Simulation summary

| crystal | space group | system | functional | remark | result | lab value |
|---|---|---|---|---|---|---|
| rutile NiF2 | - | - | r2SCAN+rVV10//rev-vdW-DF2 | not checked against measurements; open d shells are described poorly without a U | enthalpy of formation -2.31 eV/atom | formation enthalpy = -656.8 kJ/mol (at 298 K, by fluorine bomb calorimetry) |
| α-cristobalite SiO2(101) with 2.4 OSiMe3 and 2.4 OH per nm² | - | reaction O-H* + SiMe3(NMe2) → O-SiMe3* + HNMe2 (first ligand exchange), A = 1.63 nm² per surface cell | RPBE//r2SCAN+rVV10 | not checked against measurements | adsorption energy before reaction, E(adsorbed) − E(separated) 1.40 eV; energy of reaction between isolated reactants and isolated products 0.48 eV; reaction energy to the adsorbed product state, referenced to the separated reactants, before desorption 0.65 eV; desorption energy of the gaseous product -0.17 eV | - |
| isolated neutral Si–Au diatomic system | - | lowest electronic state found, classical scattering, repulsive part of the potential, vs. center-of-mass energy | scalar-relativistic PBE0 | not checked against measurements | momentum transfer cross-section σmt at a collision energy of 100 eV 4.00 Å²; momentum transfer cross-section σmt at a collision energy of 300 eV 2.52 Å²; momentum transfer cross-section σmt at a collision energy of 1000 eV 1.33 Å²; momentum transfer cross-section σmt at a collision energy of 3000 eV 0.671 Å² | - |
| transformation of surface-bound MoO2(NH2) into surface-bound MoO(NH)(OH) on the Mo/N-terminated (001) facet of β-phase Mo2N | - | - | optB88-vdW//rev-vdW-DF2 | the same calculation in rev-vdW-DF2 missed its lab check | forward activation barrier from the adsorbed reactant 1.58 eV | - |
| non-crystalline SiOCN with 11 atom % H (represented by Si40O40N18C10H14) | - | reaction Si-O + H2 → Si-H + H-O of one molecule with one Si-O bond, one representative bond, r = 1.63 Å, attacked atom Si (neighbors O ×2, N ×1, C ×1), leaving atom O (neighbors Si ×2, bond angle 126°) | PBE0-D3(BJ) on r2SCAN+rVV10 geometries | the same calculation in r2SCAN+rVV10 missed its lab check on reaction energies; the glass is a bond-switching model; the attacked bond doesn't fully break | energy of the product minus that of the free molecule plus the empty glass 1.98 eV | - |
| encounter complex for gas-phase conversion of SiH3N(CH3)2 and Al(CH3)2Cl into SiH2ClN(CH3)2 and AlH(CH3)2 by ligand exchange | - | multiplicity = 1 | r2SCAN-D4//ωB97X-D3(BJ) | not checked against measurements | ΔH_298 with respect to the isolated reactants -109.3 kJ mol⁻¹ | - |
| the gas-phase protolysis MoCl4 + (CH3)3CNH2 → Mo((CH3)3CNH)Cl3 + HCl | - | - | ωB97X-D3(BJ) | - | reaction entropy ΔSr (298 K, 1 bar) -15.2 J/(mol K); change in zero-point energy on reaction -12.6 kJ mol⁻¹ | - |
| an extra Ba atom in amorphous Al2O3 | - | Fermi level at mid-gap | HSE06 on r2SCAN geometries | not checked against measurements; a learned potential made the glass | equilibrium charge state 2 e | - |
| amorphous phase of In-Ga-Zn-O with 5:1:3 cation stoichiometry | - | In atom (bonded to 6 O; 3.36 Å from the defect) at interstitial H (charge -1; as H on metal; nearest metals In at 1.8 Å, In at 2.1 Å, Zn at 2.3 Å, In at 3.2 Å and In at 3.3 Å) | r²SCAN | not checked against measurements; a learned potential made the glass; usually not the lowest form at this charge; includes a lasting rearrangement of the glass; without the cell's charged background, about 0.2 eV higher per unit of positive charge; with the core hole its sign may differ | initial-state In 1s core-level binding energy shift relative to the In average in the defect-free film -0.20 eV; ΔEB(In 1s, initial state) with respect to the same site in the defect-free cell -0.06 eV | - |
| SiH* dissociation to H* and Si* on the Cu(111) surface | - | - | rev-vdW-DF2 | - | stretched Si-H bond length in the TS geometry (bond breaking) 2.04 Å; magnitude of the TS imaginary frequency with the slab atoms held fixed 429 cm^-1; total net Bader charge of the adsorbed species in the TS geometry 0.09 e; E_ZPE(TS) − E_ZPE(IS) -0.07 eV | - |
| hydroxylated wurtzite ZnO(0001), with 5.6 bridging OH per nm² | - | surface O atom (bonded to 2 Zn, and to In of the adsorbate; 0.2 Å above the adsorbate-free surface's top heavy atom) beside the adsorbed product of the step O-InMe2* + H2O → O-InMe(OH)* + CH4 (earlier: InMe3 binds at O-H and loses Me as CH4), coverage 0.92 per nm² | r2SCAN+rVV10 | the slab has an unscreened polarization field; the product may have lower forms | d_min(O–Zn) 1.96 Å; maximum bond distance r_max(O–Zn) 2.09 Å; interatomic distance of the O-In bond (substrate to adsorbate) 2.02 Å | - |
| loss of Cl⁻ from GeHCl2 on gas-phase electron attachment to leave neutral GeHCl | - | - | CCSD(T)//ωB97X-D3(BJ) | not checked against measurements | thermodynamic threshold (T = 0 K) -1.00 eV | - |
| gas-phase dissociative electron attachment e⁻ + Hdmap → CH2NMe2⁻ + CH3CHOH | - | parent molecule: 1-dimethylamino-2-propanol | r2SCAN-D4//ωB97X-D3(BJ) | not checked against measurements | thermodynamic threshold (T = 0 K) 3.40 eV | - |
| CrB-type VB | Cmcm | r2SCAN structure, axes c < a < b | LAK | - | ρλ along the a axis at constant λ 18.4 ×10⁻¹⁶ Ω m²; product of bulk resistivity and electron mean free path for current along b, with constant mean free path 12.2 ×10⁻¹⁶ Ω m²; ρλ along the c axis at constant λ 11.9 ×10⁻¹⁶ Ω m²; ρλ product (constant mean free path, from the direction-averaged conductivity) 13.6 ×10⁻¹⁶ Ω m² | - |
| HfSi2 | Cmcm | 0.2 at.% excess Si | PBEsol + transition-state theory with r2SCAN vibrations | the same calculation in r2SCAN missed its lab check on diffusion in compounds; a lower path may exist | Arrhenius activation energy of the a-axis net-transport diffusion coefficient (not the tracer one) of Hf at 300 °C 3.83 eV; log10 of the mass-transport (non-tracer) diffusion coefficient of Hf along the a axis in cm²/s at 100 °C -53.4; log10 of the mass-transport (non-tracer) diffusion coefficient of Hf along the a axis in cm²/s at 300 °C -35.4; log10 of the mass-transport (non-tracer) diffusion coefficient of Hf along the a axis in cm²/s at 400 °C -30.4 | - |
| the reactant complex of the gas-phase oxidative addition RhCl(PF3) + SiH2Cl2 → RhH(SiHCl2)Cl(PF3) | - | triplet | PBE0-D3(BJ)//ωB97X-D3(BJ) | not checked against measurements | ΔH_298 with respect to the isolated reactants -43.5 kJ mol⁻¹ | - |